Ga2AlAs3 (#8) by DFT (PBEsol) => electron effective mass m* 0.05 mₑ
RuCo2NiSi8 (#65) by DFT (PBEsol) => longest Si bond length in the first coordination shell 2.963 Å
NaLi5As2 (#156) by GW (G0W0 from PBE) => theoretical bandgap energy 1.48 eV
Na2ZnGeO4 (#164) by PET-OMat-S (machine-learned potential) => lowest optical phonon frequency at Γ (imaginary shown as negative) -135.2 cm-1
wurtzite aluminum antimonide by PET-MAD-S 1.6 (machine-learned potential) => cell volume per atom 29.5 Å3/atom; vs observed: AlSb (F-43m): volume = 28.86 Å³/atom (diffraction)
InScN2 (#156) by DFT (PBE) => lowest optical phonon frequency at Γ (imaginary shown as negative) 120.1 cm-1, average high-frequency dielectric constant 6.951, orientationally averaged refractive index in the long-wavelength limit 2.636
ZrFe4P2 (#136) by DFT (PBE) => cell volume per atom 12.2 Å3/atom
antifluorite magnesium plumbide by DFT (PBE) => formation energy -0.03 eV per atom; vs observed: formation enthalpy = -53 kJ/mol, or -0.183 eV/atom
NaAgCl2 (#164) by r2SCAN meta-GGA => mass density 3.888 g/cm3, mean nearest-neighbor separation 2.780 Å, unit cell dimension a 3.950 Å, lattice parameter c 19.13 Å
OsPAs (#31) by DFT (PBE) => formation energy -0.37 eV per atom
La2Pd2ZnSn (#7) by DFT (PBEsol) => density of electronic states g(E) within roughly 0.4 eV on either side of the Fermi level 0.698 states/eV per atom
K4Ag2AsBi (#38), (001) in-plane biaxial strain of +3%, no out-of-plane cell relaxation by DFT (PBEsol) => elastic strain energy 6.556 meV per atom, mean in-plane stress σ_∥ (positive = tensile) 1.034 GPa
Zn3S2Se (#156), ε_biax = +2.4% in the (11-20) plane by DFT-LDA => electron effective mass m* 0.11 mₑ
HfTaSi (#46) by PET-OMAD-S (machine-learned potential) => bulk modulus B 161 GPa
ScBAl2N4 (#6) by HSE06 hybrid DFT => theoretical bandgap energy 3.52 eV
Nb6AlSiC4 (#187) by DFT (PBEsol) => cell volume per atom 13.0 Å3/atom